crystal  space group  system  theory  remark  result  experiment
pyrite PdSe2  -  Sb_Se, doped with 12.5% antimony  PW91  -  N(E) within ~0.4 eV of EF 0.542 states/eV per atom  -
LuScSi2O7  C2  -  DFT-PBEsol  -  CBM effective mass 2.03 mₑ  -
NbWS3Te  P3m1  I_Te, at a (0001) biaxial strain of +0.8% (ordered structure's axes), site fraction 1/4  DFT (LDA)  doubtful  N(E) within ~0.4 eV of EF 0.343 states/eV per atom  -
MnFeCo2  P4mm  -  DFT-PBEsol  doubtful  softest optical mode frequency at q = 0 (negative if unstable) 162.3 cm-1  -
HfSSe  P3m1  2D sheet, 2-layer stack  MS2  doubtful  ionization potential 5.92 eV  -
SiO2  I-4  (110) surface, 18.8 Å film  PBE+D3(BJ)  -  ionization potential 8.12 eV  SiO2 (amorphous): ionisation energy = 9.4 eV
ordered Ge0.25Si0.75  R-3  As_Ge, 1 out of 8  DFT-PBEsol  -  N(E) within ~0.4 eV of EF 0.197 states/eV per atom  -
silver subfluoride (Ag2F)  P-3m1  (11-20) surface, 5.9 Å film  DFT-PBE  -  N(E) within ~0.2 eV of EF 0.132 states/eV per atom  -
zinc-blende AlP (110)  F-43m  3.9 Å thin film  DFT-PBEsol  -  E_surf 0.82 J/m²  -
Bi5SbSeTe8  Cm  2D sheet, 2-layer stack  PBE+D3  -  electron affinity (EA) 4.36 eV  -
R8 Si (10-10)  -  6.1 Å layer with hydrogen surface passivation  DFT-PBE  -  excess energy per unit surface area vs. the bulk and free H2 molecules 0.099 J/m²  -
RuFe2Ni (110)  P4/mmm  4.2 Å thin film  DFT-PBEsol  -  work function 4.85 eV  -
ordered Zr0.5Ti0.5N (010)  Pmmn  8.8 Å thin film  DFT-PBEsol  -  N(E) within ~0.2 eV of EF 0.423 states/eV per atom  -
alpha-PbO  P4/nmm  2D sheet, 3-layer stack  DFT (LDA)  -  electron affinity (EA) 2.88 eV  -
Ga2AlP2As (11-20)  P3m1  3.9 Å thin film  DFT-r2SCAN  -  calculated smallest valence-to-conduction band gap at the same k-point 2.390 eV  -
B1 LiCl (001)  -  12.7 Å thin film  PBE+D3(BJ)  -  electron affinity (EA) 0.46 eV  -
Cd3SeTe2  Pm  -  DFT-PBEsol  -  length of lattice vector a 7.748 angstrom; cell length b 4.492 angstrom; unit-cell edge length c 10.96 angstrom  -
WMoS4  C2/m  sheet, 2 layers  DFT-HSE06  -  calculated smallest valence-to-conduction band gap at the same k-point 2.255 eV  bulk WMoS4 (alloy, P63/mmc): smallest direct gap = 1.85 eV (photoluminescence)
MgO  Fm-3m  (001) surface, 4.2 Å film  HSE06@PBE  -  ionization potential 6.53 eV  MgO (Fm-3m): ionisation energy = 9.1 eV (UPS)
Ge8S2Se3Te3  Pm  V_Ge[0] (site 5 of 8), relative to the pure elements, supercell of 32 atoms  PET-OMAD-S (machine-learned potential)  doubtful: it includes the strain energy of another functional's geometry  defect formation enthalpy ΔHf 0.45 eV  -
AlGa2P3  I-4m2  V_P[0] (next to 2 Al and 2 Ga), relative to the pure elements, supercell of 30 atoms  SevenNet-0 (machine-learned potential)  -  defect formation enthalpy ΔHf 3.07 eV  -
bcc V (110)  -  12.7 Å thin film  DFT-PBEsol  -  N(E) within ~0.2 eV of EF 1.692 states/eV per atom  -
stannite Cu2CdGeSe4  I-42m  neutral Se vacancy, 32-atom cell, from the pure elements  DFT-PBEsol  -  defect formation enthalpy ΔHf 1.87 eV  -
Zr4S5O3  Pm  -  SevenNet-l3i5 (machine-learned potential)  -  E_f -2.02 eV/atom  -
GdRuPdSi2  I-4m2  (100) surface, 6.1 Å film  DFT-PBE  -  largest on-site spin moment 6.964 μB  -
MgZn3Si4N8  P1  -  BLYP  -  hole effective mass mh* harmonically averaged over directions 1.221 mₑ; ZnSiN2–MgSiN2 mixing energy (Pna21 endmembers as reference) -1.916 meV per atom  -
Zn3SiGe2N6  C2/m  -  DFT-PBEsol  doubtful  orientationally averaged electronic relative permittivity εr,∞ 7.957; n∞ (orientational average) 2.821  -
B1 LaAs  -  Sr_La, 1 out of 27  PET-MAD-S 1.6 (machine-learned potential)  -  energy of substitution 1.03 eV  -
ordered Ga0.4Al0.6As (100)  Imm2  6.1 Å thin film  DFT (LDA)  -  calculated smallest valence-to-conduction band gap at the same k-point 0.598 eV  -
ZrCuSiP  P4/nmm  (100) surface, 5.3 Å film  DFT-r2SCAN  -  N(E) within ~0.2 eV of EF 0.674 states/eV per atom  -
alpha-cristobalite-like CO2 (100)  P41212  6.0 Å thin film  DFT (LDA)  -  E_surf -0.02 J/m²  -
diamond-cubic Ge  Fd-3m  (001) surface, 5.8 Å film, hydrogen-capped  DFT (LDA)  -  electron affinity (EA) 3.34 eV  -